RuPdAl2 [P4/mmm], on the lattice of RuNiAl2 / DFT (PBE) / density of states at the Fermi level: 0.193 states/eV per atom / mean Fermi velocity: 8.207 10⁵ m/s
LiNaClBr [R3m], +3% (0001) biaxial strain, out-of-plane dimension fixed / DFT (PBE) / mean distance to the nearest neighbour: 2.805 Å / shortest distance from Cl to its first shell of neighbours: 2.782 Å / longest distance from Cl to its first shell of neighbours: 2.860 Å
Sn2STe [P4/mmm] / DFT (r2SCAN) / density: 5.732 g/cm³ / mean distance to the nearest neighbour: 3.062 Å / lattice constant a: 4.331 Å / lattice constant c: 6.132 Å / mean distance from the Sn site to its 6 nearest neighbours: 3.064 Å
MnNiCl2I2 [Cm] / r2SCAN+rVV10 / largest spin moment on one atom: 4.473 μB
SrC2N2S2 [C2/c], -0.8% uniaxial deformation along [010] / DFT (PBEsol) / lattice constant a: 9.967 Å / lattice constant b: 6.466 Å / lattice constant c: 8.026 Å / density: 2.617 g/cm³ / mean distance to the nearest neighbour: 1.520 Å / shortest distance from C to its first shell of neighbours: 1.188 Å; vs lab value: SrC2N2S2 (C2/c): a = 9.855, b = 6.629, c = 8.196 Å (diffraction, on the paper's own axes)
MoSSe, 2D form / DFT (LDA) (remark: without LO-TO splitting) / top optical phonon: 433 cm-1
TiSn3Se8 [P-3m1], -1% uniaxial deformation along [1-100] / MACE-MPA-0+D3(BJ) (machine-learned potential) / volume: 25 Å³/atom
Sn2CdSeTe2 [P3m1] / PET-OMat-S (machine-learned potential) / energy of formation: -0.3 eV/atom